crystal  symmetry  case  method  mean atomic volume [Å³/atom]  expt.
NbV5  Cmmm  -  DFT (PBEsol)  13.8  -
Bi2Se  P-3m1, #164  -  GFN1-xTB (tight binding)  28.8  -
MgV2O2F8  C2/m, #12  at 1 GPa  PET-MAD-S 1.6+D3(BJ) (machine-learned potential)  13.4  -
ZrB12  Fm-3m, #225  -  DFT-LDA  7.5  volume 7.81 Å³/atom (140 K, diffraction)
Ba4AsS3  Pm-3m, #221  biaxially strained by +3.6% in the (111) plane  r2SCAN meta-GGA  35.3  -
TiNb11  Cmmm, #65  -  HISS  17.8  -
Ba2BiNbO6  C2/m, #12  -  SevenNet-0+D3(BJ) (machine-learned potential)  16.0  -
Sr3N2  C2/m  +1.5% uniaxial strain along [100]  r2SCAN meta-GGA  21.5  -
Na2TiF6  P-31m, #162  -  PET-MAD-S 1.6+D3(BJ) (machine-learned potential)  12.5  Na2TiF6 (P-3m1): volume 13.93 Å³/atom (diffraction)
W8Re  I4/mmm, #139  -  GFN1-xTB (tight binding)  17.0  -
Cs3ReH6  Fm-3m, #225  -  DFT (PBEsol)  19.0  -
In2Ga2AsSb3  R-3m, #166  -  r2SCAN meta-GGA  24.6  -
Hf2Ti2NbN5  R-3m, #166  biaxially strained by +2.4% in the (0001) plane  HSE06 hybrid DFT  10.8  -
BaRhSO6  P312, #149  -  DFT (PBEsol)  13.2  -
CdHg2ZnTe4  I-4  +0.8% biaxial strain in the (001) plane  Stillinger-Weber (force field)  32.6  -
C2H3N  P2_1/c, #14  -  r2SCAN+D3(BJ)  9.7  volume 9.72 Å³/atom (293 K, diffraction)
ordered AlP0.5As0.5  R3m, #160  biaxially strained by -1.6% in the (10-10) plane  GFN1-xTB (tight binding)  21.0  -
hexagonal Pd2Si  -  biaxially strained by -3% in the (11-20) plane  DFT (PBEsol)  13.7  unstrained Pd2Si (P-62m): volume 13.94 Å³/atom (diffraction)
Lu2IrCo  P4/mmm, #123  -  DFT (PBEsol)  17.5  -
Ir2Pd2SbAs  P4mm, #99  -  HISS  16.6  -
PtCu3Al3  R3m  -  HSE06 hybrid DFT  14.0  -
MgTaCo6  P4/mmm, #123  -  DFT (PBEsol)  11.7  -
HgZr2Mo  P4/mmm, #123  -  revTPSS  19.7  -
V4Pt3Co  P4/mmm, #123  -  SevenNet-0 (machine-learned potential)  14.2  -